Computed values

| compound | space group | case | experimental value | theory | remark | result |
|---|---|---|---|---|---|---|
| orthorhombic Cu₃AsS₄ | - | - | - | HSEsol | - | density of states within about 0.4 eV of the Fermi level 0.014 states/eV per atom |
| C1 Rh3 Sc1 | Pm-3m | neutral point defect Rh_Sc, simulation box of 35 atoms | - | GGA-PBEsol | doubtful: the moment doesn't fit the electron count, so bands are partly filled on this k-mesh | net spin moment of the cell 3.025 μB; largest spin moment on one atom 1.427 μB |
| As1 Ca1 P1 Pd2(100) slab | I4mm | 6.3 Å thick film | - | rMS-RPBEl | - | calculated band gap 0.0 eV |
| O4 Sn1 Sr2 | Cmce | point defect Ag_Sr, 1/8 substitution | undoped O4 Sn1 Sr2 (Cmce): optical gap 4.6 eV (roughly, at an unstated temperature, by optical absorption) | HISS | - | calculated widest gap near the Fermi level 2.528 eV; calculated gap between filled and empty levels 2.333 eV; net spin moment of the cell 1 μB; largest spin moment on one atom 0.449 μB |
| Ni1 Pd1 Rh3 | Cm | - | - | GGA-PBEsol | - | volume 13 Å³/atom |
| Mg2VO4 | Fd-3m | Ag substituting for Mg, 1 in 8 | - | r²SCAN | - | density of states within about 0.4 eV of the Fermi level 0.252 states/eV per atom; spin polarisation near the Fermi level 99.25 %; net spin moment of the cell 3.001 μB; largest spin moment on one atom 0.918 μB |
| Ni1 Se4 V2 | - | slab cut parallel to the (010) plane, about 8 Å thick, with tellurium in place of the outermost selenium | - | GGA-PBEsol | - | work function 4.8 eV |
| Ir1 Te6 V2(110) slab | C2/m | 7.7 Å thick film | - | r²SCAN | - | work function 5.2 eV |
| Be2 N2 Sr1(100) slab | I4/mcm | 11.2 Å thick film | - | PBEsol+D3(BJ) | - | electron affinity 3.1 eV |
| Cl6 Na2 Pu1 | C2/m | - | - | GGA-PBEsol | - | mean distance from Na to its 5 nearest neighbours 2.815 Å |
| Zr4Pt2Pd2Al3Ga | Imm2 | - | - | HSE | - | density of states within about 0.4 eV of the Fermi level 0.506 states/eV per atom |
| MgFeRhPt | F-43m | neutral Mg vacancy, 32-atom cell | - | GGA-PBEsol | - | mean outward shift of the defect site's first shell of neighbours -0.103 Å; largest shift of a host atom 0.107 Å |